Relaxed structures from a DFT study of Be on Y's site in Y2O3 (Ia-3)

They can include metastable forms and reference structures, such as a clean host or a free molecule. Learned potentials proposed many of the starting structures, and made any amorphous part.

A periodic cell (BeO48Y31, charge +1, net moment 2 μB), relaxed in DD-RSH-CAM:
80
Lattice="0 0 -10.6087 0 10.6087 0 10.6087 0 0" pbc="T T T"
Y 2.648 2.959 -10.558
Y 10.599 5.295 -10.581
Y 7.936 7.596 -10.584
Y 5.319 10.574 -10.606
O 3.854 1.369 -9.565
O 6.758 3.929 -9.561
O 1.479 6.727 -9.562
O 8.898 9.095 -9.362
O 1.398 9.771 -9.418
O 1.042 3.811 -9.192
O 6.321 6.754 -9.218
O 4.248 9.104 -9.226
O 6.702 1.081 -9.131
O 9.391 1.709 -9.136
O 3.892 4.24 -9.12
O 9.245 6.312 -9.119
Y 10.56 8.035 -8.397
Y 5.289 2.656 -8.286
Y 2.981 0.021 -7.995
Y 2.29 5.34 -7.947
Y 7.612 5.314 -7.941
Y 8.265 10.536 -7.936
Y 5.302 7.941 -7.603
Y 0.06 2.723 -7.495
O 1.393 1.051 -6.765
O 3.917 6.352 -6.787
O 6.678 9.548 -6.78
O 4.243 1.475 -6.705
O 6.361 3.818 -6.689
O 9.234 4.285 -6.745
O 1.039 6.831 -6.701
O 9.601 9.139 -6.652
O 9.15 1.405 -6.373
O 3.787 9.228 -6.38
O 1.5 3.956 -6.312
O 6.799 6.685 -6.346
Y 10.602 0.007 -5.292
Y 2.675 2.303 -5.297
Y 7.964 3.002 -5.303
Y 5.307 5.305 -5.309
Y 10.605 5.366 -5.288
Y 2.641 7.614 -5.301
Y 7.976 8.29 -5.312
Y 5.279 10.598 -5.34
O 6.773 1.36 -4.289
O 3.838 3.91 -4.256
O 9.134 6.716 -4.219
O 1.478 9.232 -4.224
O 6.328 9.085 -3.957
O 1.089 1.499 -3.88
O 9.594 3.829 -3.904
O 4.247 6.764 -3.928
O 3.935 1.046 -3.835
O 6.704 4.249 -3.826
O 1.376 6.371 -3.782
O 9.216 9.572 -3.789
Y 5.313 2.652 -3.02
Y 10.606 7.986 -2.938
Y 3.004 5.278 -2.662
Y 7.506 10.519 -2.729
Y 2.339 10.595 -2.688
Y 8.31 5.31 -2.643
Y 0.062 2.708 -2.325
Y 5.302 7.911 -2.319
O 9.113 1.178 -1.641
O 1.409 4.193 -1.456
O 6.671 6.314 -1.488
O 3.949 9.54 -1.493
O 6.367 1.46 -1.412
O 4.248 3.773 -1.375
O 9.578 6.779 -1.358
O 1.113 9.218 -1.318
O 9.124 3.893 -1.057
O 3.82 6.65 -1.07
O 6.769 9.194 -1.078
O 1.418 1.169 -0.894
Be 1.083 10.377 -0.229
Y 7.814 2.383 -0.024
Y 5.28 5.288 0
Y 2.719 8.25 -0.018
